Simulation summary

| formula | symmetry | case | experiment | theory | remark | result |
|---|---|---|---|---|---|---|
| Mo1 Se1 Te1 | No. 186 | - | - | TPSS | - | harmonic mean of the directional hole effective masses 1.142 m_e |
| Mg3CdZn4O8 | Pm | - | - | GGA-PBE | - | volume per atom 12.8 A^3/atom |
| As2 B1 In1 | No. 115 | - | - | r²SCAN | - | volume per atom 20.3 A^3/atom |
| ZrGe3O8 | C222 | +1% biaxial strain in the (001) plane, other dimensions held | - | PET-OMat-S (machine-learned potential) | - | energy relative to the unstrained structure 2.488 meV/atom; average in-plane stress (tensile positive) 3.345 GPa |
| C4 Nb1 Ta4 V3 | No. 6 | - | - | MACE-MPA-0 (machine-learned potential) | - | K0 242 GPa |
| Hf2Pt2S7Se | Cm | - | - | GGA-PBE | - | calculated density 6.620 g/cm3; mean distance to the closest neighbouring atom 2.445 Å; unit-cell edge length a 12.15 Å; b-axis length 7.363 Å; c 7.278 Å; angle β between the conventional lattice vectors a and c 126.0 degrees |
| Co1 Ir1 Ru2 Si8 | No. 166 | - | - | r²SCAN | doubtful: it includes the strain energy of another functional's geometry | E_f -0.35 eV per atom |
| pyrite-type FeTe2 | Pa-3 | - | - | LDA | - | DOS within ~0.4 eV of EF 0.368 states/eV per atom; relative energy E_rel (reference: Pnnm structure) 50.89 meV/atom |
| cubic InN | - | - | InN (P63mc): volume = 15.39 Å³/atom (diffraction) | GGA-PBEsol | - | volume per atom 15.4 A^3/atom |
| Al1 Sb1 | No. 216 | ε_[110] = -2.4%, uniaxial | unstrained Al1 Sb1 (F-43m): highest zone-centre phonon = 319 cm⁻¹ (infrared reststrahlen reflectivity) | r²SCAN | without LO-TO splitting | highest-frequency Γ mode without LO–TO splitting 320 1/cm |
| Ge3 Si1 | No. 115 | +2% axial strain along [001] at fixed cross-section | - | r²SCAN | - | calculated lowest direct band-gap energy E_dir 0.848 eV |
| Se3 W1 | No. 130 | biaxial ε∥ = -1%, (001) plane | - | optB88-vdW | - | harmonic mean of the directional hole effective masses 3.041 m_e; energy relative to the unstrained structure 2.487 meV/atom; average in-plane stress (tensile positive) -1.347 GPa |
| Hg1 Ti3 | No. 221 | - | volume = 18.07 Å³/atom (diffraction) | MACE-MPA-0 (machine-learned potential) | - | volume per atom 17.5 A^3/atom |
| KLaTi2O6 | P4/mmm | - | - | PET-OMAD-S (machine-learned potential) | - | volume per atom 11.9 A^3/atom |
| Co1 F2 | No. 136 | biaxial ε∥ = -1.2%, (001) plane | - | r²SCAN | - | calculated bandgap energy 1.71 eV |
| Ga5 In1 Sb6 | No. 146 | - | - | GGA-PBEsol | - | volume per atom 29.5 A^3/atom |
| zincblende ZnSe | - | - | highest zone-centre phonon = 205 cm⁻¹ (zinc blende, powder, 300 K, Raman scattering) | GGA-PBEsol | without LO-TO splitting | highest-frequency Γ mode without LO–TO splitting 210 1/cm |
| Ga2 S2 Te1 | No. 109 | biaxial ε∥ = +1.6%, (001) plane | - | GGA-PBEsol | - | perpendicular strain ε⊥ along the (001) normal -0.788 % |
| cubic Na2S | - | biaxial ε∥ = +1.6%, (001) plane | - | LDA | without LO-TO splitting | highest-frequency Γ mode without LO–TO splitting 212 1/cm |
| pyrite-type PtP2 | - | biaxial ε∥ = +1.5%, (001) plane | unstrained PtP2 (Pa-3): volume = 15.40 Å³/atom (diffraction) | r²SCAN | - | volume per atom 16.0 A^3/atom |
| In1 O6 Sc1 Zn3 | No. 160 | ε_[11-20] = +1%, uniaxial | - | r²SCAN | - | avg. transverse strain εT -0.384 % |
| Ag4 Cl1 I3 | No. 156 | +2% axial strain along [11-20] at fixed cross-section | - | r2SCAN+D3(BJ) | - | calculated bandgap energy 1.54 eV |
| Ca1 O6 Sn2 Zn1 | No. 146 | - | - | GGA-PBE | - | calculated lowest direct band-gap energy E_dir 1.997 eV |
| As4 Ga5 P1 | No. 160 | +1.5% biaxial strain parallel to (0001), zero out-of-plane strain | - | GGA-PBEsol | - | average electron effective mass 0.03 m_e |
| Fe1 Ni1 Pt2 | No. 123 | ε_[001] = -2.4%, uniaxial | - | EAM (force field) | - | volume per atom 12.7 A^3/atom |
| Sn2GeGa | Cm | - | - | GGA-PBEsol | - | volume per atom 22.3 A^3/atom |
| Al2 Ba1 O6 Sn1 | No. 155 | - | - | GGA-PBEsol | - | volume per atom 11.1 A^3/atom |
| C2 Ge1 Sn1 | No. 156 | - | - | GGA-PBEsol | - | calculated bandgap energy 0.00 eV |
| Cu3 Na1 O2 | No. 166 | under an applied pressure of 2.5 GPa | - | GGA-PBEsol | - | volume per atom 13.9 A^3/atom |
| CsCl-type MgAg | - | - | volume = 17.64 Å³/atom (diffraction) | GGA-PBEsol | - | volume per atom 17.7 A^3/atom |
| S4 Sn1 V1 | No. 65 | under an applied pressure of 1.5 GPa | - | LDA | - | DOS within ~0.2 eV of EF 0.474 states/eV per atom; spin polarization ratio near the Fermi energy 52.03 %; largest local spin magnetic moment μ_spin 0.862 Bohr magnetons |
| Al1 Th2 | No. 140 | - | - | GGA-PBEsol | - | volume per atom 27.0 A^3/atom |